Sc4NbC4(601) surface [#12] / r2SCAN / surface formation energy 1.8 J/m^2
Cd3I5 [#156] / HSE06 / theoretical minimum direct band gap 2.94 eV
BeP2N4 [R-3], (10-10) surface / r²SCAN+rVV10 / surface formation energy 2.8 J/m^2
Ti2InSnC [#156] / r2SCAN / E_f -0.5 eV/atom
Y5Cu4Sb3 [#164], compare: mixture / LDA / LDA equilibrium volume 22.37 Å³ per atom / LDA formation energy -0.695 eV/atom
Li2NdCuOSeS [P4/nmm] / HSE06 (remark: 4f levels left out) / theoretical E_gap 2.6 eV
ThNi2 [#191] / r2SCAN / ρ 10.68 g/cm³ / E_hull (compound itself excluded from the hull) 36 meV atom⁻¹ / cohesive energy 5.45 eV/atom / DOS at the Fermi level 1.08 per eV per atom
AcAsS [#62] / r2SCAN / theoretical E_gap 0.0 eV
Li29Mg2O(CN2)15(NH2) [#8] / r2SCAN / bulk modulus B0 48 GPa
pseudobrookite MgTi2O5(011) surface / PBEsol / surface formation energy 1.0 J/m^2
DyNi4Si [#65] / r2SCAN / bulk modulus B0 172 GPa
Y7Cu16WO32 [#1] / r²SCAN+U (remark: the magnetic order is undecided) / total magnetic moment per atom 0.1 μ_B/atom
Rh2Ge3Te2Se [#2] / r²SCAN+rVV10 / ρ 7.19 g/cm³ / cohesive energy 4.29 eV/atom / DOS at the Fermi level 0.06 per eV per atom
MnAlB4 [#55] / r2SCAN / maximum on-site magnetic moment 1.93 μ_B / volume magnetization μ0M 0.00 T / Fermi-level spin polarization magnitude 0.00 % / energy by which FM order is favored over the best competing order -20 meV per magnetic atom
ZnNiBr4 [#63] / HSE06 / theoretical minimum direct band gap 3.07 eV / theoretical band-gap energy (incl. SOC) 2.94 eV
K3TaTe4 [#62] / r²SCAN+rVV10 / total magnetic moment per atom 0.0 μ_B/atom
β-Ca2SiO4, site: Ca2 / r²SCAN+U ΔSCF / Stokes shift ΔS for Ce³⁺ ions 0.55 eV
Ca2HgGa [#26] / revTPSS / volume per atom 27 Å³ per atom
FeAlO3 [#148] / r²SCAN+U / E_f -2.5 eV/atom
Na7O2(PO4) [#8] / PBEsol / ρ 2.43 g/cm³
α-Sn / r²SCAN+rVV10 / volume per atom 35 Å³ per atom; vs expt.: volume 34.19 Å³/atom (diffraction)
SrRuO4 [#141] / r2SCAN / E_f -1.8 eV/atom
TlBi11In20O48 [#5] / r²SCANh / E_f -1.5 eV/atom
LaMgGe(103) surface [#129] / r2SCAN / work function φ 2.7 eV